Computed values

[SCAN] Cs2Pb2I5Br (I4/mmm): volume = 48.5 Å³ per atom
[PBEsol] trigonal NbVN2 (P3m1): bulk modulus = 246 GPa
[PBEsol] trigonal CuGaOS (11-20) (P3m1), d_slab = 6.9 Å: theoretical band gap = 0.00 eV
[r2SCAN] hexagonal Sc6CdIn (P-6m2), zinc-for-indium substitution (Zn_In), 1 out of 6: substitution energy = 0.92 eV
[SevenNet-l3i5+D3(BJ) (machine-learned potential)] rhombohedral rubidium hexafluoroarsenate (RbAsF6) (R-3), neutral fluorine vacancy (V_F), 24-site supercell, all Δμ = 0 relative to the elemental phases: formation energy = 3.74 eV
[r2SCAN] Sn2PbSi (P21/m), (010) surface, 8.9 Å film: mean distance to the nearest neighbour = 2.668 Å, distance between the film's outermost nuclei = 6.893 Å, shortest distance between two atoms = 2.617 Å
[PBEsol] beta-molybdenum diboride (R-3m): formation energy = -0.49 eV per atom; vs observed: MoB2 (hexagonal, P6/mmm): formation enthalpy -96.2 kJ/mol (298 K)
[PBE] Ge3Si3N8 (R-3m), neutral N vacancy (next to 3 Ge and 1 Si), 28-atom cell, from the pure elements: formation energy = 3.30 eV
[PET-OMAD-S (machine-learned potential)] rock-salt TiN (Fm-3m), neutral N vacancy, 32-atom cell, N-rich: formation energy = 2.83 eV
[PET-OMat-S (machine-learned potential)] monoclinic CoNiGeSi (P21): bulk modulus = 169 GPa
[PET-OMat-S+D3(BJ) (machine-learned potential)] orthorhombic CsAuTe (Pmma), antimony-for-tellurium substitution (Sb_Te), biaxial ε_∥ = -2.4% on (001), doping level 1/8: substitution energy = 1.38 eV
[HSE06@PBE] orthorhombic SnCN2H5Br3 (Amm2): theoretical band gap = 1.07 eV
[PBEsol] monoclinic TiTaGeSi3 (100) (C2), d_slab = 4.2 Å: surface energy = 1.74 J/m²
[r2SCAN] trigonal Ga2AlAs2Sb (11-20) (P3m1), d_slab = 6.2 Å: mean distance to the nearest neighbour = 2.476 Å, distance between the film's outermost nuclei = 4.933 Å, shortest distance between two atoms = 2.422 Å
[PBEsol] orthorhombic InGaAlP3 (110) (C2221), d_slab = 15.9 Å: mean distance to the nearest neighbour = 2.374 Å, distance between the film's outermost nuclei = 15.24 Å, shortest distance between two atoms = 2.294 Å
[r2SCAN] rhombohedral LiInAg6O4 (R-3m): hole mass (harmonic mean over directions) = 0.753 m_e, elastic constant C11 = 79.30 GPa, elastic constant C12 = 78.91 GPa, elastic constant C13 = 66.56 GPa, elastic constant C33 = 66.59 GPa, elastic constant C44 = 3.67 GPa
[LDA] rhombohedral PbSnSTe (11-20) (R3m), d_slab = 8.6 Å: surface energy = 0.37 J/m²
[r2SCAN] SrCu4As2 (R-3m): lattice constant a = 4.158 Å, lattice constant c = 23.61 Å; vs observed: a = 4.203, c = 23.452 Å (diffraction)
[LDA] trigonal ordered In0.5Ga0.5Se0.5Te0.5 (P3m1), two-dimensional structure, 1 monolayer (remark: doubtful): ionization energy = 5.07 eV
[PBEsol] InGaAl4N6 (Cm): lattice constant a = 11.74 Å, lattice constant b = 3.183 Å, lattice constant c = 7.567 Å
[PBE] hexagonal LaRu3Si2 (P6/mmm), gallium-for-silicon substitution (Ga_Si), doped with 8.33% gallium: density of states within about 0.4 eV of the Fermi level = 0.813 states/eV per atom
[PBEsol] half-Heusler ZrNiSn (F-43m), (110) surface, 10.7 Å film: work function = 4.08 eV
[PBE] tetragonal dinickel boride (Ni2B) (I4/mcm), (101)-oriented surface, d_slab = 4.9 Å: surface energy = 2.20 J/m²
[PBE] Re2C (P63/mmc): formation energy = -0.07 eV per atom
[PBE] tetragonal WMoC (100) (I-4m2), d_slab = 4.3 Å: mean distance to the nearest neighbour = 2.115 Å, distance between the film's outermost nuclei = 2.633 Å, shortest distance between two atoms = 2.081 Å
[PBEsol] LiSbF2Br2 (Pmn21), (100) surface, 3.9 Å film: surface energy = 0.08 J/m²
[PBE] BaHfFe2Si2 (P4mm): density of states within about 0.4 eV of the Fermi level = 0.762 states/eV per atom
[WC] tetragonal SiZrO4 (I-4m2), tantalum-for-zirconium substitution (Ta_Zr), -3.6% biaxial strain in the (001) plane (indexed on the ordered cell), 1 in 5: theoretical widest gap near the Fermi level = 2.986 eV, theoretical gap between filled and empty levels = 0.000 eV; vs observed: undoped SiZrO4 (I41/amd): band gap 7.1 eV (estimate from synchrotron-excited luminescence spectra)
[PBEsol] Co3InN (Pm-3m): theoretical band gap = 0.00 eV
[PET-MAD-S 1.6 (machine-learned potential)] monoclinic Ru2SnSeS2 (010) (Pc), d_slab = 6.0 Å: surface energy = 1.04 J/m²
[r²SCAN+rVV10] monoclinic In4N3Cl3 (010) (Cm), d_slab = 7.6 Å (remark: doubtful: it includes the strain energy of another functional's geometry): surface energy = 0.51 J/m²
[PW91] rhombohedral nickel(II) oxide (NiO) (R-3m), copper-for-nickel substitution (Cu_Ni), 1 out of 14 (remark: doubtful: it includes the strain energy of another functional's geometry): substitution energy = 0.69 eV